Simulation summary

r2SCAN+rVV10 predicts that Ba5Cl2H8 (R3m) has a V/N of 20.5 Å3/atom.
r2SCAN meta-GGA predicts that KMgP (P6_3/mmc) (spin-restricted) has a computed E_gap of 1.59 eV.
r2SCAN+U predicts that CaFeO3 (P2_1/m) has a ΔH_f of -2.15 eV per atom.
r2SCAN+rVV10 gives AsCdCs (P-6m2) a net magnetization of 0.00 Bohr magnetons per atom.
GGA-PBE predicts that elpasolite Cl6Cs2NaY has a modulus of rigidity of 9.8 GPa and a Young modulus of 25 GPa.
As measured, Na2O3Si (Cmc21) has a volume of 12.58 Å³/atom (diffraction). HSE06 hybrid DFT gives Na2O3Si (Cmc2_1) (spin-restricted) a V/N of 12.9 Å3/atom.
r2SCAN meta-GGA gives MoO3Tl (P4mm) a net magnetization of 0.00 Bohr magnetons per atom.
r2SCAN meta-GGA gives AlLuO3 (R3c) a V/N of 10.0 Å3/atom.
As measured, BLi3N2 (P42/mnm) has a formation enthalpy of -534.5 kJ/mol, or -0.9233 eV/atom (high-temperature oxide melt drop solution calorimetry). r2SCAN meta-GGA gives BLi3N2 (R-3m) a ΔH_f of -0.90 eV per atom.
r2SCAN meta-GGA gives BaCaCu (Cmcm) a V/N of 36.5 Å3/atom.
r2SCAN+rVV10 gives CuMnSe2 (I-42d) a maximum on-site magnetic moment of 4.03 μ_B, a saturation magnetization of 0.53 T, a magnitude of the spin polarization at the Fermi level of 100 % and a ferromagnetic stabilization energy relative to the lowest competing magnetic order of 81 meV per magnetic atom.
HSE06 hybrid DFT gives Cs2F6V (I4/mmm) a computed minimum vertical gap between the valence and conduction bands of 3.40 eV.
r2SCAN+rVV10 gives Na2BaPb (Fm-3m) a compression modulus of 22 GPa.
r2SCAN meta-GGA predicts that hexagonal NiSe (P6_3/mmc) has a maximum on-site magnetic moment of 1.13 μ_B, a saturation magnetization of 0.00 T and a ferromagnetic stabilization energy relative to the lowest competing magnetic order of -179 meV per magnetic atom.
Measurements on AsLiMn (P4/nmm) find a volume of 18.72 Å³/atom (diffraction). r2SCAN meta-GGA gives AsLiMn (P4/nmm) a V/N of 18.2 Å3/atom.
GGA-PBE gives Cl2CuK (I-42d) a net magnetization of 0.00 Bohr magnetons per atom.
HSE06 hybrid DFT predicts that K2COS2·2H2O (P1) has a computed minimum vertical gap between the valence and conduction bands of 3.84 eV.
HSE06 hybrid DFT gives F6LiV (C2/m) a computed E_gap of 4.89 eV.
HSEsol gives Cs2S3Ti (Cmcm) a computed E_gap of 2.18 eV.
r2SCAN meta-GGA gives ordered Hf0.5Ti0.5B2 (Immm) a net magnetization of 0.00 Bohr magnetons per atom.
r2SCAN meta-GGA gives Sc8Ru4Rh3 (Pm-3m) a mass per unit volume of 6.85 g cm⁻³, a cohesive energy (E_coh) of 5.67 eV per atom and a N(E_F) of 0.47 per eV per atom.
r2SCAN+rVV10 predicts that Ca2N2Zr (P-3m1) has a mass per unit volume of 3.85 g cm⁻³, a signed distance to the hull of all other phases (positive above) of 59 meV atom⁻¹, a cohesive energy (E_coh) of 5.41 eV per atom and a N(E_F) of 0.34 per eV per atom.
r2SCAN meta-GGA gives Ta2WCAs (Cmcm) a mass per unit volume of 14.58 g cm⁻³, a signed distance to the hull of all other phases (positive above) of 202 meV atom⁻¹, a cohesive energy (E_coh) of 7.20 eV per atom and a N(E_F) of 0.55 per eV per atom.
r2SCAN+U predicts that B2CrNiO6 (R-3) has a maximum on-site magnetic moment of 1.83 μ_B, a saturation magnetization of 0.00 T and a ferromagnetic stabilization energy relative to the lowest competing magnetic order of -26 meV per magnetic atom.